Calculated properties

formula  space group  system  experimental value  method  remark  result
NaMgF3  Cmcm  -  NaMgF3 (neighborite, perovskite type, Pcmn, Pnma): density 3.058 g/cm³ (X-ray density)  r2SCAN meta-GGA  -  density 3.18 g/cm³; energy above competing phases 28 meV/atom; cohesive energy 4.57 eV/atom
cubic CoBeP  F-43m  -  -  r2SCAN meta-GGA  the magnetic order is undecided  largest atomic moment 0.22 μB; magnetisation 0.00 T; size of the spin polarisation at Fermi level 0.0 %; lead of parallel spins over the best other order -0.6 meV per magnetic atom
orthorhombic InOCl  Pmmn  -  -  HSE06 hybrid DFT  -  calculated least direct gap 4.08 eV
trigonal LaCrTeO6  P-31c  -  -  r2SCAN+rVV10  -  density 5.76 g/cm³; energy above competing phases -24 meV/atom; cohesive energy 5.46 eV/atom
orthorhombic W2CoOs4Ir  Amm2  -  -  r2SCAN meta-GGA  -  shear modulus 221.6 GPa; Young's modulus 556 GPa
K2NiF4-type K2CoF4  -  -  -  r2SCAN+rVV10  -  largest atomic moment 2.57 μB; magnetisation 0.00 T
orthorhombic SnCl2  Pmn2_1  -  SnCl2 (Pnma): band gap 3.9 eV (300 K, diffuse reflectance)  HSE06 hybrid DFT  -  calculated least direct gap 3.59 eV
LiRh2Zn  Fm-3m  -  -  r2SCAN meta-GGA  -  formation energy -0.20 eV per atom
tetragonal Li2SrPbO4  I-42m  -  -  r2SCAN meta-GGA  -  calculated least direct gap 2.08 eV
cubic BeAl2O4  Fd-3m  compare: structure  -  PBE against the same structure  -  energy in PBE above the lower structure in its try's report 54 meV per atom
tetragonal CrAsO4  P-42_1m  -  -  r2SCAN+U  -  volume 9.5 Å³ per atom
CsAsTeO6  P312  -  -  diffusion Monte Carlo on cohesion (with LDA's fixed nodes)  -  cohesive energy by diffusion Monte Carlo 3.80 eV per atom
KAuI2  I4/mcm  -  -  r2SCAN meta-GGA  -  formation energy -0.87 eV per atom
CsCr3O8  P-3m1  -  -  HSE06 hybrid DFT  -  formation energy -1.77 eV per atom
rhombohedral NaTcF6  R-3  -  -  r2SCAN meta-GGA  -  bulk modulus 9 GPa
hexagonal ZrC  P6_3/mmc  -  ZrC (Fm-3m): volume 12.98 Å³/atom (298 K, diffraction)  r2SCAN meta-GGA  -  volume 13.8 Å³ per atom